First-principles data

U₃Ni₃As₄ [I4̄3d, #220]; DFT (r2SCAN); density: 10.91 g/cm3; energy above the convex hull of competing phases: -1 meV/atom; cohesive energy: 5.02 eV per atom
monoclinic Dy2O3 [C2/m]; hybrid DFT (HSE06) (remark: 4f levels left out); computed Eg^dir: 5.76 eV; bandgap calculated with spin–orbit coupling (SOC): 5.53 eV [measured: Dy2O3 (Ia-3): band gap 4.9 eV, band gap 5.0 eV]
PtSO4 [Pccm]; DFT (r2SCAN); magnetic moment: 0.00 Bohr magnetons per atom
ScCoSi₂ [Cmcm, #63]; DFT (r2SCAN); ΔEf: -0.66 eV per atom
trirutile Al₂TeO₆, (101) face; r2SCAN+rVV10; surface energy γ: 1.76 J m-2
Nb₂RuMo₂Te₄ [P4/m, #83]; DFT (r2SCAN) (remark: the magnetic order is undecided); highest magnetic moment on any atom: 0.21 μB; magnetic polarization J: 0.02 T; Fermi-level spin polarization magnitude: 22 %; energetic preference for ferromagnetism over the lowest-lying alternative ordering: 0.0 meV per magnetic atom
RaCd18Zn17Se35S [Cm]; HSEsol; density: 5.58 g/cm3; energy above the convex hull of competing phases: 34 meV/atom
PtTl₂ [P6₃/mmc, #194]; DFT (r2SCAN); density: 13.03 g/cm3; energy above the convex hull of competing phases: 162 meV/atom; cohesive energy: 3.25 eV per atom; DOS at the Fermi level: 0.38 per eV per atom
Si₈BC₆N [P4̄2m, #111]; DFT (r2SCAN); density: 3.19 g/cm3; cohesive energy: 6.19 eV per atom
Tm7P3S6 [P-31m], (2-1-12) surface, against: TiO2; DFT (r2SCAN) (remark: 4f levels left out); VBM depth below vacuum (semi-local functional): 4.84 eV; semi-local DFT electron affinity (EA): 4.07 eV
Cr₂WO₆ [Pbcn, #60]; r2SCAN+U; ΔEf: -2.30 eV per atom
Mg4Al15Si13N35 [P3m1]; DFT (r2SCAN); magnetic moment: 0.00 Bohr magnetons per atom
Pd₁₆Se₇ [I4̄3m, #217]; DFT (PBEsol); shear elastic modulus: 32 GPa; tensile modulus: 89 GPa
YOBr [P4/nmm, #129]; PBE0; ΔEf: -3.13 eV per atom
ilmenite MgTiO₃; r2SCAN+U; V/N: 10.3 Å³ per atom [measured: volume 10.25 Å³/atom (diffraction)]
anti-Ruddlesden-Popper Sr₄P₂O [I4/mmm, #139], (110) face; DFT (r2SCAN); surface energy γ: 0.64 J m-2
Zr5Al13Ge2 [Immm]; DFT (r2SCAN); shear elastic modulus: 93 GPa; tensile modulus: 218 GPa
IrGe [Pnma, #62]; DFT (r2SCAN); density: 14.07 g/cm3; energy above the convex hull of competing phases: -15 meV/atom; cohesive energy: 5.84 eV per atom; DOS at the Fermi level: 0.52 per eV per atom
Zr₆O₂N₅ [R3̄m, #166]; DFT (r2SCAN); density: 6.85 g/cm3; energy above the convex hull of competing phases: 94 meV/atom; cohesive energy: 7.18 eV per atom; DOS at the Fermi level: 0.32 per eV per atom
LiSrCaMg₂ScN₄ [P2₁/m, #11], gap: HSE06, wavelength: 589, thickness: 500; r2SCAN with independent particles and HSE06's gap; variation of the optical absorption onset with polarisation: 0.19 eV; α(589 nm): 0.00 per μm; theoretical maximum solar cell efficiency for a film 500 nm thick: 0.7 %; high-frequency dielectric constant ε∞ in the independent-particle approximation: 4.98; Abbe number Vd: 16.2
Ni₅As₃ [C2/c, #15]; DFT (r2SCAN); shear elastic modulus: 45 GPa; tensile modulus: 122 GPa
Ir₂FeAl [Fm3̄m, #225]; DFT (r2SCAN); density: 14.34 g/cm3; energy above the convex hull of competing phases: 20 meV/atom; cohesive energy: 6.24 eV per atom; DOS at the Fermi level: 0.50 per eV per atom
InGa3As4 [P-43m]; hybrid DFT (HSE06); computed bandgap energy: 1.00 eV [measured: In0.25Ga0.75As (alloy, F-43m): band gap 1.18 eV (film, strained on GaAs, optical measurement)]
Nb₅Rh₅GaGe₄ [I4̄, #82]; DFT (r2SCAN); density: 8.47 g/cm3; energy above the convex hull of competing phases: 60 meV/atom; cohesive energy: 5.77 eV per atom; DOS at the Fermi level: 0.63 per eV per atom